crystal  symmetry  system  measured  theory  remark  calculated band gap E_g [eV]
trigonal GeHgS2  P-3m1  with the lattice vectors of SnHgS2  -  PBEsol  -  0.00
tetragonal Cu4S4Zr  I-42m  -  -  HSE12s  -  3.03
K5PS  P4/mmm  -  -  DD-r2SCANH  -  1.85
hexagonal CaTe  P6_3/mmc  at 1.5 GPa, starting from the wurtzite structure  CaTe (Fm-3m) at ambient pressure: optical gap 4.1 eV  QSGW  -  3.91
α-Li2O  -  uniaxial strain ∥ [001]: +1%, transverse dimensions constant  unstrained Li2O (Fm-3m): optical gap 6.6 eV (optical absorption)  DD-RSH-CAM  -  8.82
trigonal Mo3SSe7W  P3m1  at 3 GPa  -  GW (G₀W₀@r2SCAN)  -  0.89
monoclinic CdI2O2Pb2  C2/m  -  -  B3LYP  -  3.51
rhombohedral LaSSbSr  R3m  -  -  LDA (VWN)  -  0.15
orthorhombic B4MnW  Immm  -  -  HSE06  -  0.00
orthorhombic IrLa2  Pnnm  -  -  BEEF-vdW  -  0.00
orthorhombic AgAlNi  Cmcm  -  -  HSE06  doubtful: it relaxed to a cell whose proportions differ from the given one's by over 8%  0.00
rhombohedral Cd2S2Te3Zn3  R3m  under biaxial strain of +2.4% in the (0001) plane, other dimensions fixed  -  r²SCAN  -  0.59
rhombohedral Pb3Te4Zn  R3m  -  -  PBEsol  -  0.43
ZrGeO4  I41/amd  -  -  HSE06  -  6.34
HT-GePtTi  -  -  -  r²SCAN  -  0.00
rhombohedral Ga3InSb5Ti  R3m  -  -  HSE06  doubtful: the run may have ended in a false, metastable or unconverged electronic or spin state  0.00
LiYOSe  R3m  -  -  LDA  -  2.16
tetragonal P2ScTaTi2  I4mm  -  -  HSE06  -  0.00
rhombohedral AlAs4GaIn2  R3m  -  -  PBE0+SOC  -  1.27
fluorite CdF2  Fm-3m  -2.25% strain applied along the [111] axis  unstrained CdF2 (Fm-3m): band gap 8.0 eV (approximate)  GW (G₀W₀@HSE06)  -  6.47
orthorhombic Ca2O4Sn  Pbam  biaxially strained by -3% in the (001) plane  unstrained Ca2O4Sn (Pbam): band gap 5.05 eV  HSE06  -  4.54
Ca6S5Se  C2/m  -1% uniaxial strain along [100]  -  HISS  -  3.75
tetragonal Cu2PdSc2  I4/mmm  -  -  HSE03  -  0.00
rhombohedral S2Se3Zn5  R-3m  -  ZnS0.4Se0.6 (alloy, F-43m): band gap 2.83 eV (film, optical transmittance)  HSE06  -  0.00
tetragonal MnRbSe2  I-4m2  -  -  rev-vdW-DF2+SOC  -  0.00
hexagonal BiPSc2  P6_3/mmc  at 2 GPa  -  PBEsol  -  0.00
tetragonal MgNa2Se4Sn  I-4  at 2 GPa  -  HISS  -  2.99
monoclinic Bi4Cl4OSSe2  Cm  +3% strain applied along the [001] axis  -  LDA  -  1.45
AlBNAs  R3m  -2% biaxial strain in the (11-20) plane  -  MS2  -  0.42
tetragonal CuGe2Zr  P4/nmm  -  -  LDA (VWN)  -  0.00
Sr6Bi3IBr2  C2/m  -  -  SCAN  -  1.01
monoclinic LiS8  C2  -  -  HSE06  -  0.00